Computed values

| Formula | Space group | Case | Theory | Remark | Result | measured |
|---|---|---|---|---|---|---|
| NiAs-type scandium monotelluride | P6_3/mmc | biaxially strained by +2% in the (11-20) plane, cell otherwise fixed | HSE06 | without LO-TO splitting | highest Γ-point phonon frequency 198 cm⁻¹ | - |
| monoclinic RbK3Zn2As2H2 | Pm | -1.2% uniaxial deformation along [001] | evGW@r²SCAN | - | computed direct band gap 3.405 eV | - |
| rhombohedral SnZn4Se2Te3 | R3m | - | r2SCAN | doubtful: it relaxed to a cell whose proportions differ from the given one's by over 8%; without LO-TO splitting | highest Γ-point phonon frequency 240 cm⁻¹ | - |
| TiV2Si2 | P4/mbm | - | HSE06 | doubtful: it includes the strain energy of another functional's geometry | formation energy -0.73 eV per atom | - |
| hexagonal SrHgSn | P6_3mc | -1% uniaxial deformation along [0001] | r2SCAN | - | lowest optical-branch frequency at the BZ center (negative for an imaginary mode) 47.19 cm⁻¹ | - |
| hexagonal ZrTiSi | P-62m | - | PBEsol | - | elastic constant C33 200.6 GPa; elastic constant C44 108.7 GPa; ν_H 0.249; longitudinal wave speed c_L in a polycrystal 6.997 km/s; shear sound speed (polycrystalline) 4.043 km/s; Debye temperature from elastic wave velocities 518.0 K | - |
| tetragonal V2MnRu2Ir | I4/mmm | - | PET-OMat-S (machine-learned potential) | not the ground state | Voigt–Reuss–Hill shear modulus 71.36 GPa; Young's modulus (Voigt–Reuss–Hill average) 192.3 GPa; highest zone-center phonon frequency of the computed cell 260.9 cm⁻¹; ν_H 0.348; longitudinal wave speed c_L in a polycrystal 5.276 km/s; shear sound speed (polycrystalline) 2.550 km/s | - |
| tetragonal Cs4RbCuO2Te | P4/mmm | - | PBEsol | - | formation energy -1.06 eV per atom | - |
| monoclinic strontium aluminate (SrAl2O4) | C2 | (010)-plane biaxial strain: +1.5% | DD-r²SCANH | - | computed direct band gap 8.027 eV | unstrained SrAl2O4 (P21): band gap 6.5 eV |
| tetragonal Li2MgZnSb2 | P-4m2 | - | HSE06 | - | computed energy band gap 1.53 eV | - |
| tetragonal Cs2SrF4 | I4/mmm | at 4 GPa | MS1 | - | atomic volume 22.4 Å³ per atom | - |
| orthorhombic KRbCrH5 | Pmmm | - | PBEsol | not the ground state; doubtful | effective mass of electrons 0.68 m_e | - |
| Heusler VRu2Si | - | - | LAK | not the ground state | atomic volume 13.2 Å³ per atom | - |
| B1 germanium carbide | - | - | MS-PBEl | - | computed energy band gap 0.00 eV | - |
| orthorhombic Ba4Pt2ZnCuSb4 | Imm2 | - | r2SCAN | - | atomic volume 30.1 Å³ per atom | - |
| tetragonal cadmium thioaluminate (CdAl2S4) | P-42m | - | r2SCAN | - | ε(0) 7.6 | - |
| cubic FrRbLuInI6 | F-43m | - | r2SCAN | - | reciprocal of the direction-averaged inverse hole effective mass 0.508 m_e; highest zone-center phonon frequency of the computed cell 128.9 cm⁻¹ | - |
| VGeSb | I4mm | on the lattice of VGeAs | PBEsol+DMFT | - | computed energy band gap 0.00 eV | - |
| α-AgGaO2 | R-3m | -3% uniaxial strain along [1-100] | PBEsol | - | strain energy 7.586 meV per atom; axial stress under uniaxial loading (tensile positive) -6.443 GPa | - |
| cubic IrGe | P2_13 | - | PET-MAD-S 1.6 (machine-learned potential) | - | longitudinal wave speed c_L in a polycrystal 4.225 km/s; shear sound speed (polycrystalline) 1.989 km/s; Debye temperature from elastic wave velocities 272.2 K | IrGe (Pnma): Debye temperature 160 K (polycrystal, calorimetric, T^3 term of normal-state low-temperature heat capacity) |
| monoclinic ordered Ga0.25Al0.75N | Cm | biaxially strained by -1.5% in the (001) plane, cell otherwise fixed | PET-OMAD-S (machine-learned potential) | - | strain energy 6.985 meV per atom; mean in-plane stress σ_∥ (positive = tensile) -7.204 GPa | - |
| La6AsP3Se2 | C2 | +2.4% biaxial strain in the (100) plane | r²SCAN+SOC | - | DOS near E_F (about ±0.4 eV) 0.347 states/eV per atom; strain energy 11.95 meV per atom; mean in-plane stress σ_∥ (positive = tensile) 2.758 GPa | - |
| ZrRuIrSi2 | I-4m2 | on the lattice of ZrRuCoSi2 | HISS | - | DOS near E_F (about ±0.2 eV) 0.279 states/eV per atom | - |
| monoclinic Sr5Ca3N4Se | Cm | - | HSE06 | doubtful: the cell and its end members may not have kept one structure | mixing enthalpy with respect to F-43m Ca8N4Se and F-43m Sr8N4Se -11.55 meV per atom | - |